Calculated properties

With r2SCAN+rVV10, we obtain for Cs2SrI2Cl2 [I4/mmm] a net spin moment of 0.00 μB/atom.
Calculations on CaPbF4 [I41/amd] with PBE0 yield a net spin moment of 0.00 μB/atom.
With HSE06, on r2SCAN+rVV10's cells, we obtain for AlScBa₂Te₂Se₃ [Cmc2₁] a linear pressure coefficient of Eg from HSE06 of -57 meV per GPa and a volume deformation potential aV of the HSE06 gap of 1.79 eV.
With r2SCAN+rVV10, we obtain for ScAgSe₂ [P6₃mc] a ΔHf of -1.26 eV/atom.
Calculations on fluorite CdF₂ with HSE06 yield a net spin moment of 0.00 μB/atom.
With r2SCAN, we obtain for MgNd₂BaO₅ [Immm] a ΔHf of -3.32 eV/atom.
With PBE, we obtain for GaNaH₄ [Cmcm] a bulk elastic modulus of 13 GPa.
Calculations on FeCuCs₃O₄ [C2/c] with r2SCAN yield a ΔHf of -1.41 eV/atom.
With r2SCAN+rVV10, we obtain for SnCd₂Se₄ [P1] a crystallographic density Dx of 5.50 g/cm³, a formation energy ΔEcp relative to the most competing phases of 37 meV atom⁻¹ and an E_coh of 2.99 eV/atom.
Calculations on RbCuC2 [P42/mmc] with HSE06 yield an atomic volume of 25.9 Å³/atom. When it is measured, the volume is 25.13 Å³/atom (diffraction).
With HSE06, we obtain for Lu₂SrO₂F₄ [Pm] a calculated Eg of 5.14 eV.
With HSE06, we obtain for AcLaS₃ [Pnma] a calculated Eg^dir of 1.95 eV.